AlNiPtTi in No. 216, at 8 gigapascals / HSE / computed band gap: 0.00 eV
AgGeInSe₄ in No. 82, +0.5% uniaxial strain parallel to [001] / AM05 / energy relative to the unstrained cell: 0.053 meV/atom / uniaxial stress, positive in tension: 0.142 GPa
CaKSb in No. 194 / GGA-PBEsol / bulk modulus: 29 GPa
BiBr₃Cl₃HgK in No. 1 / r²SCAN / energy of formation: -1.21 eV per atom
Rb2LuGaBr3Cl3 in P1 / TM / computed band gap: 3.40 eV
WIr2Ni in P4/mmm / r²SCAN / lowest optical phonon at the zone centre (negative if imaginary): -49.36 cm⁻¹
CdMgO₅Zn₃ in No. 160 / GW (G0W0@PBE) / computed smallest direct gap: 1.429 eV
FeGa2Si in P63/mmc, -3.6% biaxial strain in the (0001) plane / HSE / volume: 12.6 Å³ per atom
BiCu₄Sn in No. 216 / r2SCAN+SOC / density of states within about 0.2 eV of the Fermi level: 0.304 states/eV per atom
F₆LiTlZr in No. 149, biaxially strained by +3% in the (0001) plane / HSE06+BSE / binding energy of the lowest direct exciton: 2.049 eV / energy of the lowest bright exciton: 4.987 eV / refractive index at 589 nm with excitons: 1.684
HfZr2Ru3 in P4/mmm, -1.5% uniaxial strain along [001] / DFT-LDA / density of states within about 0.2 eV of the Fermi level: 0.311 states/eV per atom
B₂C₈HgN₈ in No. 164, biaxially strained by +1.5% in the (0001) plane / HSE06+D3 (remark: without LO-TO splitting) / top optical phonon: 2413 cm⁻¹
C₄SiTaV₂ in No. 156, biaxially strained by -1% in the (10-10) plane / TM / density of states within about 0.2 eV of the Fermi level: 0.588 states/eV per atom
Mg2Zn2S3Se in P3m1 / GGA-PBEsol / volume: 21.6 Å³ per atom
MnMo₃ in No. 65 / HSE / density of states within about 0.2 eV of the Fermi level: 0.491 states/eV per atom / spin polarisation near the Fermi level: 13.70 % / largest spin moment on one atom: 4.109 μB
AsNaO₆Ti₂ in No. 12 / MACE-MPA-0 (machine-learned potential) (remark: without LO-TO splitting) / top optical phonon: 760 cm⁻¹
L10 FeNi, +3% uniaxial strain parallel to [100] / HSE (remark: doubtful) / energy relative to the unstrained cell: 8.586 meV/atom
tetradymite-type Sb₂SeTe₂ in No. 166, strained +2.25% in shear between [1-100] and [0001] / r2SCAN+D3(BJ) / mean distance to the nearest neighbour: 2.980 Å / shortest distance from Sb to its first shell of neighbours: 2.974 Å / longest distance from Sb to its first shell of neighbours: 3.011 Å
Al₉MoNbTa in No. 42 / MACE-MPA-0 (machine-learned potential) / lowest optical phonon at the zone centre (negative if imaginary): 86.09 cm⁻¹
HfInNTi in No. 164 / r²SCAN / density of states within about 0.2 eV of the Fermi level: 0.412 states/eV per atom
rock-salt OZn in No. 225, -0.5% uniaxial strain parallel to [001] / GGA-PBEsol / volume: 9.7 Å³ per atom [observed: unstrained OZn (P63mc): volume 11.90 Å³/atom (293 K, diffraction)]
ordered Ge₀.₅Si₀.₅O₂ in No. 17 / vdW-DF3-opt1 / volume: 14.7 Å³ per atom
AuO₈RbSSe in No. 1 / GGA-PBEsol / volume: 16.0 Å³ per atom
CaMg₂O₄V in No. 65 / r2SCAN-L (remark: not the ground state; doubtful: it includes the strain energy of another functional's geometry) / energy of mixing from Mg3VO4 and Ca3VO4 in the Cmmm structure: 72.80 meV/atom
ORb₂Se₂Zn₂ in No. 12, +2% uniaxial strain parallel to [100] / GGA-PBEsol / energy relative to the unstrained cell: 2.359 meV/atom / uniaxial stress, positive in tension: 1.601 GPa
S₅SeSn₃ in No. 157, biaxially strained by +0.75% in the (0001) plane / r2SCAN+D3(BJ) / energy relative to the unstrained cell: 1.271 meV/atom / mean in-plane stress, positive in tension: 1.133 GPa
HfO₁₀Ta₂W in No. 99 / HSE / computed smallest direct gap: 3.259 eV
SSb₄Se₄Te in No. 10, biaxially strained by -1.5% in the (001) plane / HSE06+D3(BJ) / volume: 25.3 Å³ per atom
ordered Sn₀.₃₇₅Si₀.₁₂₅Ge₀.₅ in No. 160 / HSE / volume: 26.9 Å³ per atom
Cs₂F₆RbW in No. 225 / r²SCAN / volume: 20.7 Å³ per atom
TaV5 in P-3m1 / AM05 / volume: 13.8 Å³ per atom
HfPtS₂Se₂ in No. 8 / PET-MAD-S 1.6+D3(BJ) (machine-learned potential) / energy of formation: -1.02 eV per atom